First-principles data

| compound | measured | theory | V/N [Å3/atom] |
|---|---|---|---|
| rhombohedral lanthanum gallate | volume 11.91 Å³/atom (diffraction) | PET-MAD-S 1.6 (machine-learned potential) | 11.8 |